DFT results

[DFT (r2SCAN)] orthorhombic CaMn2N2 [Immm, No. 71], start: r²SCAN: starting DFT (r2SCAN) gap for G0W0 = 0.43 eV
[r2SCAN] orthorhombic sodium monosulfide (Na2S) [Pnma, No. 62]: crystallographic density Dx = 2.05 g/cm^3, ΔE vs. competing phases = 35 meV atom⁻¹, atomization energy per atom = 2.94 eV atom⁻¹; vs observed: Na2S (Fm-3m): density 1.856 g/cm³ (293 K), cohesive energy 2.94 eV per atom (heats of formation)
[r2SCAN] orthorhombic KP4N7 [Pnma, No. 62]: V/N = 11.8 Å³/atom
[r2SCAN] orthorhombic YIr3Si2 [Imma, No. 74]: shear modulus μ = 114.7 GPa, E-modulus = 293 GPa
[r2SCAN] trigonal LaNpIr3In [P-3m1, No. 164]: crystallographic density Dx = 14.88 g/cm^3, atomization energy per atom = 5.97 eV atom⁻¹, density of states at the Fermi level = 0.534 per eV per atom
[r2SCAN] double perovskite La2MnTiO6: crystallographic density Dx = 6.24 g/cm^3, ΔE vs. competing phases = -19 meV atom⁻¹, atomization energy per atom = 6.62 eV atom⁻¹
[r2SCAN+rVV10] V(OH)2 [P-3m1]: computed Eg (direct) = 1.40 eV
[r2SCAN+U] trigonal Ba5Cr5O14 [P-3m1, No. 164] (remark: the magnetic order is undecided): largest atomic magnetic moment = 2.33 Bohr magnetons, μ_0M_s = 0.00 T, lowest energy among non-FM spin configurations, referenced to FM = -77 meV per magnetic atom; vs observed: ordered moment 0.9 μB (5-layer polytype, for Cr, 5 K, neutron powder diffraction)
[PBE] rhombohedral Li8Al4As [R3m, No. 160]: V/N = 16.8 Å³/atom
[r2SCAN+U] Sr3Cr2O8 [C2/c]: computed Eg (direct) = 0.65 eV
[r2SCAN] triclinic Cs2Be2(SO4)3 [P1, No. 1]: V/N = 15.9 Å³/atom
[HSE06] RbAg3S2 [P-3m1]: computed electronic band gap = 2.61 eV
[r2SCAN] monoclinic Rb3NaMgTeO6 [C2, No. 5]: computed electronic band gap = 3.26 eV
[r2SCAN+rVV10] tetragonal KAuTe2 [P4/mbm, No. 127], spin polarization neglected: incompressibility = 23 GPa
[r2SCAN] tetragonal BaCa2P2 [I4/mmm, No. 139]: crystallographic density Dx = 3.05 g/cm^3, ΔE vs. competing phases = 204 meV atom⁻¹, atomization energy per atom = 3.75 eV atom⁻¹
[HSE06] monoclinic Cs2AcBr5 [C2/c, No. 15]: computed electronic band gap = 5.35 eV